Computed values

MgEr2S4 (Fd-3m)
functional: r²SCAN
volume: 24.1 Å³ per atom

Na3LaMn3O15As3 (P6_3/m)
functional: r2SCAN+U
volume: 13.2 Å³ per atom
expt.: volume = 13.03 Å³/atom (293 K, diffraction)